Simulation summary

When NiB (Pnma, orthorhombic) is calculated with PBE, the theoretical band gap is 0.00 eV. Experiment gives NiB (Cmcm) a band gap of 0 eV (metallic, no gap). We ran HSE06@PBE on ordered Cd₀.₂₅Zn₀.₇₅S (P3m1, trigonal) and found that its theoretical band gap is 2.52 eV. Measurements on Cd0.25Zn0.75S (alloy, P63mc) find a band gap of 3.2 eV (film, optical absorption). We ran HSE06 on a 2D slab of Zr₂WVSe₈ and found that its theoretical band gap is 0.00 eV. When CdSO₄ (I4̄, tetragonal) is calculated with PBEsol, the theoretical band gap is 3.65 eV. When Y3Sc2GaN6 (Cm) is calculated with PBE, the theoretical band gap is 0.44 eV. We ran HSEsol on ZnSiO3 (C2/m) and found that its theoretical band gap is 4.47 eV. When BaTl2 (P63/mmc) (+1.5% biaxial strain in the (0001) plane) is calculated with PBEsol, the theoretical band gap is 0.00 eV. When 6H-SiC is calculated with HSE06, the theoretical band gap is 2.93 eV. Experimentally, SiC (P63mc) has a band gap of 2.86 eV (6H, 298 K, indirect). When CdP (Pbca) is calculated with HSE06@PBE, the theoretical band gap is 1.08 eV. We ran PBEsol on TiBr₂ (Fm3̄m, cubic) and found that its theoretical band gap is 0.74 eV. When ScNbO₄ (P4̄m2, tetragonal) is calculated with HSE06, the theoretical band gap is 3.32 eV. In experiments on ScNbO4 (monoclinic wolframite-type, P2/c), the band gap is 4.8 eV (powder, UV-vis diffuse reflectance). We ran PBE+D3(BJ) on BiSbSTe₂ (R3m, rhombohedral) (-1.2% biaxial strain in the (0001) plane) and found that its theoretical band gap is 0.61 eV. We ran r²SCAN+D3(BJ) on TiPt₃SSe₇ (Pm, monoclinic) (at 4 GPa) and found that its theoretical band gap is 0.00 eV. When LaLuAl₂O₆ (P4/mmm, tetragonal) is calculated with HSE06, the theoretical band gap is 4.70 eV. We ran HSE06@PBE on chalcopyrite AgGaS₂ and found that its theoretical band gap is 2.20 eV. When it is measured, the band gap is 2.6 eV. When Ga₃AlAsP₂Sb (Pm, monoclinic) is calculated with HSE06@PBE, the theoretical band gap is 1.09 eV.